| Crystal | Symmetry | Case | Functional | Remark | Result | expt. |
|---|---|---|---|---|---|---|
| LaSi2TaO8 | I-4m2 | - | SevenNet-0+D3(BJ) (machine-learned potential) | - | lowest optical phonon at the zone centre (negative if imaginary) 89.78 cm⁻¹ | - |
| body-centered cubic Rb | - | substitutional K dopant, 1 in 32 | DFT-r2SCAN | - | lattice constant a 5.732 Å; mean distance from the doped site to its 8 nearest neighbours 4.897 Å; change in volume per atom -0.677 % | - |
| ordered Mg0.25Cd0.5Hg0.25Se | Cm | - | DFT-PBEsol | - | bulk modulus 51 GPa | - |
| MnP-type NiSi | Pnma | (001) slab, 8.4 Å film | DFT-r2SCAN | - | density of states within about 0.2 eV of the Fermi level 0.420 states/eV per atom | - |
| CrVO4-III | - | Hf on the vanadium site, 25% Hf | DFT-r2SCAN | - | net spin moment of the cell 11 μB; largest spin moment on one atom 2.727 μB | - |
| CaLiAs | P-62m | - | DFT-PBE | - | lattice constant a 7.167 Å; lattice constant c 4.264 Å; density 3.203 g/cm³; mean distance to the nearest neighbour 2.839 Å; shortest distance between two atoms 2.722 Å | - |
| TiPdSi2 | P2_1/m | - | BLYP | - | calculated band gap 0.00 eV | - |
| Ge3SSeTe | P3m1 | neutral missing Se atom, 24-atom cell, from the pure elements | PET-OMat-S (machine-learned potential) | - | formation energy 1.85 eV | - |
| YVO4 | I41/amd | - | DFT-PBEsol | - | volume 13.1 Å³ per atom | volume = 13.28 Å³/atom (diffraction) |
| AlInPAs | Pm | - | LAK | - | calculated band gap 1.95 eV | - |
| alpha-LiGaO2 | R-3m | (11-20) slab, 8.7 Å film | DFT (LDA) | - | surface energy 1.88 J/m² | - |
| Hf5C2N3 | C2/m | neutral C vacancy, 30-atom cell, from the pure elements | DFT-PBEsol | - | formation energy 1.69 eV | - |
| B1 ScN | - | O on the N site, 1 in 16 | DFT-PBEsol | - | substitution energy -3.19 eV | - |
| RbAsF6 | R-3 | (11-20) surface, 3.9 Å film | HSE03 | - | calculated band gap 7.45 eV | - |
| Na2Se3 | Cmc21 | - | DFT-PBEsol | - | volume 23.7 Å³ per atom | - |
| ThSb | Fm-3m | (001) slab, 18.9 Å film | DFT (LDA) | doubtful: it includes the strain energy of another functional's geometry | surface energy 0.80 J/m² | - |